Crystal	Space group	System	Functional	Remark	Result	measured
CaNi2O4	P21/m	-	r2SCAN meta-GGA	-	formation enthalpy -1.75 eV/atom	-
BOPZn	R3m	-	HSE06 hybrid DFT	or more	min[E<sub>CB2</sub>(k) − E<sub>CB1</sub>(k)] for k near the CBM (HSE06) 3 eV	-
SrMnSbO6	P312	-	r2SCAN meta-GGA	-	calculated bandgap 0.00 eV	-
vanadium molybdenum oxide V<sub>2</sub>Mo<sub>3</sub>O<sub>14</sub>	P3	-	DD-r²SCANH with spin-orbit coupling	-	lowest direct band-to-band transition energy minus band gap in DD-r2SCANH 0.25 eV	-
NTe<sub>2</sub>Zr<sub>2</sub>	P-3m1	-	r2SCAN meta-GGA	-	B<sub>0</sub> 39 GPa	-
lithium silver germanide LiAgGe	P6<sub>3</sub>/mmc	-	DFT (PBEsol)	-	formation enthalpy -0.19 eV/atom	-
SrInO	P4/nmm	-	a learned potential, harmonic, on a structure that the potential relaxed and DFT didn't	-	minimum optical mode frequency at Γ from a machine-learning force field (MLFF, imaginary modes negative) 26 cm-1; ω<sub>max</sub>(Γ) (MLIP, no LO-TO splitting) 426 cm-1; lowest vibrational wavenumber among modes that double the unit cell (machine-learned force field, negative when imaginary) -26 cm-1; most negative phonon frequency (MLIP, 0 if no imaginary modes) -28 cm-1; highest phonon wavenumber calculated with a machine-learning force field 471 cm-1	-
intermetallic DyMgSn	I4/mmm	-	r2SCAN meta-GGA	-	B<sub>0</sub> 62 GPa	-
lithium metaborate (LiBO<sub>2</sub>)	R-3m	-	r2SCAN meta-GGA	-	net magnetization 0.00 μB per atom	-
3R-silver aluminate	-	-	HSE06 hybrid DFT	-	calculated min. direct gap 4.14 eV; calculated electronic band gap E<sub>g</sub> with SOC included 2.83 eV	band gap = 3.2 eV (3-layer polytype, powder, diffuse reflectance)
nickel palladium antimonide Ni<sub>5</sub>PdSb<sub>2</sub>	I-4m2	-	r2SCAN meta-GGA	-	net magnetization 0.00 μB per atom	-
HfS<sub>4</sub>Se<sub>2</sub>Sr<sub>2</sub>Zr	P2<sub>1</sub>/c	-	r²SCANh	-	calculated min. direct gap 1.92 eV; calculated electronic band gap E<sub>g</sub> with SOC included 1.82 eV; calculated density 4.94 g cm⁻³; E<sub>hull</sub> (compound itself excluded from the hull) 37 meV atom⁻¹	-
chromium titanium tantalum oxide CrTiTaO<sub>6</sub>	P312	gap: HSE06, wavelength: 193, thickness: 500	r²SCAN with independent particles and HSE06's gap, where absorption reaches 1 per μm	by direct transitions alone, 0.07 eV above the indirect gap	absorption onset (α = 1 μm⁻¹) 3.65 eV	-
Al<sub>3</sub>C<sub>7</sub>Hf<sub>4</sub>Si	P3m1	-	r2SCAN meta-GGA	-	smallest principal plasma frequency 0.33 eV; intraband plasma frequency maximised over crystal directions 3.70 eV; a-axis plasma energy ħω_p 3.70 eV; unscreened plasma frequency along b 3.70 eV; plasma frequency along the c axis 0.33 eV; square root of the Fermi-surface average of v_F² 8.42 10⁵ m/s	-
magnesium zirconium oxide Mg<sub>4</sub>Zr<sub>13</sub>O<sub>30</sub>	P-1	-	r2SCAN meta-GGA	-	electronic contribution to the dielectric constant from r2SCAN 4.51	-
Cl<sub>4</sub>S<sub>2</sub>SnZn<sub>2</sub>	P-4m2	-	r²SCAN+rVV10 with independent particles and HSE06's gap, at long wavelengths	-	independent-particle birefringence Δn in the long-wavelength limit 0.015; n(0) (IPA) 1.99	-